First-principles data

crystal, space group, system, measured, method, result
ZrVC2, P4/mmm, -, -, DFT-PBEsol, elastic constant C13 108.0 GPa; elastic constant C33 575.7 GPa; elastic constant C44 161.7 GPa; polycrystalline Poisson's ratio ν (Hill average) 0.216; vL (polycrystal) 8.855 km s⁻¹; transverse acoustic velocity vT in polycrystalline form 5.332 km s⁻¹
L12 Ag3Au, "Pm-3m, #221", -, -, DFT-PBEsol, vL (polycrystal) 3.728 km s⁻¹; transverse acoustic velocity vT in polycrystalline form 1.659 km s⁻¹; θD^el 218.2 K
MgHgS2, P-4m2, -, -, SevenNet-l3i5 (machine-learned potential), minimum optical phonon frequency ω_min at the Γ point (imaginary modes negative) 55.22 cm⁻¹
cubic magnesium stannide, -, under 1 GPa pressure, Mg2Sn (Fm-3m) at ambient pressure: volume 25.80 Å³/atom (diffraction), DFT (r2SCAN), volume per atom 25 Å³ per atom
InGaAl2N4, P-42m, -, -, rSCAN, hole effective mass (harmonic mean over directions) 0.528 m0
ZrTaGe2, "P4/mmm, #123", -, -, PW91, volume per atom 19 Å³ per atom
TiTaZrAl5, "P4/mmm, #123", -, -, DFT-PBEsol, ΔHf -0.4 eV per atom
Ge3C, "P-4m2, #115", -, -, DFT-PBE, calculated band-gap energy 0.0 eV
rock salt niobium(IV) carbide, "Fm-3m, #225", "biaxial ε∥ = +1.6%, (111) plane", -, MEAM (force field), "E_strain 11.38 meV atom⁻¹; average in-plane normal stress (+ tensile, − compressive) 9.433 GPa"
Mg3ZnO4, "Pm-3m, #221", "biaxial ε∥ = -3%, (001) plane", -, DFT-PBE, volume per atom 9 Å³ per atom
zinc blende cadmium(II) sulfide, "F-43m, #216", under 6 GPa pressure, "CdS (wurtzite, P63mc) at ambient pressure: electron mass 0.21 m_e (300 K)", SCAN, electron effective mass 0.16 m0
Ni2AgIn, Fm-3m, -, -, DFT-PBEsol, density of states within about 0.2 eV of the Fermi energy 0.592 states/eV per atom; ⟨vF⟩ 5.400 10⁵ m/s; elastic constant C11 149.6 GPa; elastic constant C12 155.0 GPa; elastic constant C44 94.55 GPa